Computed values

Q: What does DFT (r2SCAN) give for Sc₄AsTe₄ [I4/m]?
A: The density of states within about 0.2 eV of the Fermi level is 0.412 states/eV per atom.

Q: What does MS-B86bl give for the Pt-Cu-Al compound Pt₂CuAl₄ [C2/m] (lattice parameters set to Ni₂CuAl₄ values)?
A: The density of states within about 0.2 eV of the Fermi level is 0.275 states/eV per atom.

Q: What does hybrid DFT (HSE06) give for full-Heusler Co₂FeAl?
A: The density of states within about 0.2 eV of the Fermi level is 0.182 states/eV per atom, the spin polarisation near the Fermi level is 50.88 % and the largest spin moment on one atom is 3.153 μB.
Experimentally, CoFe0.5Al0.5 (Pm-3m) has an ordered moment of 2.68 μB (film, 10 nm, for Fe, 300 K, XMCD sum rules).

Task: estimate the DFT (r2SCAN) result for the Hf-Co compound Hf₅Co [Cmmm] (lattice parameters set to Nb₅Co values).
Answer: density of states within about 0.2 eV of the Fermi level 0.859 states/eV per atom

Task: estimate the DFT (PBEsol) result for the Ti-Fe-Ni compound TiFeNi₂ [I4/mmm] (lattice parameters set to TiFePt₂ values) (remark: doubtful).
Answer: density of states within about 0.2 eV of the Fermi level 0.881 states/eV per atom, mean Fermi velocity 2.852 10⁵ m/s, spin polarisation near the Fermi level -53.19 %, shear modulus (Hill average) 49.53 GPa, Young's modulus (Hill average) 120.0 GPa and elastic constant C11 103.5 GPa

Q: What does DFT (PBEsol) give for the Ta-Ir-Co compound Ta₂Ir₅Co [Amm2] (biaxial ε_∥ = +1%, (001) plane)?
A: The density of states within about 0.2 eV of the Fermi level is 0.470 states/eV per atom, the energy relative to the unstrained cell is 5.856 meV/atom and the mean in-plane stress, positive in tension is 6.591 GPa.

Task: estimate the DFT (PBEsol) result for SnGe₃C₂ [P3m1].
Answer: density of states within about 0.2 eV of the Fermi level 0.155 states/eV per atom

Task: estimate the mBEEF result for the Au-Ni compound Au₅Ni₄ [C2/m].
Answer: density of states within about 0.2 eV of the Fermi level 0.824 states/eV per atom and largest spin moment on one atom 0.682 μB